First-principles data

Ca2GaAlO5 [Ima2] was studied in r²SCAN, where its E above hull equals 0.0 meV per atom, its cohesive energy of the solid equals 5.73 eV atom⁻¹ and its density ρ equals 4.11 g/cc.

La8As4PSe3 [R-3m] was studied in r²SCAN+rVV10, where its absorption cross section per unit volume of a small sphere in water from 400 to 700 nm equals 9.2 μm²/μm³ and its absorption cross section per unit volume of a small sphere in water from 700 to 1350 nm equals 16 μm²/μm³.

RbSnI2Br [P21/m] was studied in HSE, where its calculated electronic band gap equals 3.11 eV.

CdCl2F2Tl2 [I4/mmm] was studied in r²SCAN shifted to the HSE06 gap, where its long-wavelength refractive index equals 1.95, its high-frequency dielectric constant ε∞ equals 3.79, its refractive index at a wavelength of 589 nm equals 2.00, its birefringence in the long-wavelength limit equals 0.003, its birefringence at a wavelength of 589 nm equals 0.006 and its Abbe number (νd) equals 24.

Within r²SCAN, H8Zr5 [I4/m] is found to have a real part of the dielectric constant at a wavelength of 633 nm of -0.39 and an imaginary part of the dielectric function at 633 nm of 16.

Within r²SCAN+rVV10, La2RhS [Cmcm] is found to have a partial DOS of La 5d states at EF per eV and La atom of 0.75, a partial DOS of La 4f states at EF per eV and La atom of 0.099, a partial DOS of Rh 4d states at EF per eV and Rh atom of 0.30 and a partial DOS of S 3p states at EF per eV and S atom of 0.055.

Nb2TaW3 [P4/mmm] was studied in r²SCAN, where its DOS at the Fermi level equals 0.66 per eV per atom.

Within r²SCAN+rVV10 shifted to the HSE06 gap, C9H8S3 [P212121] is found to have an optical absorption edge at 1 μm⁻¹ (direct transitions only) of 3.33 eV, a calculated E_onset − Eg of 0.01 eV, an optical absorption edge at 10 μm⁻¹ (direct transitions only) of 3.40 eV, a direct contribution to the absorption coefficient at 589 nm of 0.00 per μm and an ideal solar cell efficiency η (thickness L = 0.5 μm, direct absorption) of 2.1 %.

Within HSE, CaAl2SiO6 [C2/c] is found to have a calculated smallest direct band-gap energy Eg,dir of 6.45 eV and a calculated E_gap with SO coupling of 6.14 eV.

Within r²SCAN, Cu6InGe [P-6m2] is found to have an average volume of copper atoms by Bader partitioning of 12.2 Å3, an average volume of indium atoms by Bader partitioning of 15.9 Å3 and an average volume of germanium atoms by Bader partitioning of 15.9 Å3.

Within r²SCAN+rVV10, Ra2NiSb2 [C2/m] is found to have a nickel electric field gradient (Vzz) of 1.92 ×10²¹ V/m², an asymmetry parameter of the electric field gradient at Ni of 0.87, a modulus of the nickel nuclear quadrupole coupling e²Qq/h of 7.53 MHz and a highest pure quadrupole resonance frequency of nickel of 4.21 MHz.

BeMgTe2 [I-42d] was studied in r²SCAN+rVV10, where its average volume of magnesium atoms by Bader partitioning equals 7.5 Å3, its average volume of beryllium atoms by Bader partitioning equals 3.1 Å3 and its average volume of tellurium atoms by Bader partitioning equals 49.5 Å3.

Within r²SCAN+rVV10, C13H28N2O13 [P1] is found to have a bulk modulus K of 22 GPa.

Within r²SCAN, magnesium carbodiimide (MgCN2) [Pnma] is found to have an electron effective mass along the c axis of 0.38 mₑ, an effective mass of electrons along the crystallographic b axis of 1.7 mₑ and an electron effective mass along the a axis of 42 mₑ.

Within r²SCAN+rVV10, NiSe7Ta2 [C2/m] is found to have a stiffness matrix element C11 of 38.2 GPa, a stiffness matrix element C12 of 13.7 GPa, a stiffness matrix element C13 of 22.6 GPa, a stiffness matrix element C22 of 155 GPa, a stiffness matrix element C23 of 30.8 GPa and a stiffness matrix element C33 of 81.4 GPa.

Within r²SCAN+rVV10, C10H24N2O4 [C2/m] is found to have a volume per atom of 8.4 Å³/atom. As measured, it has a volume of 9.15 Å³/atom (298 K, diffraction).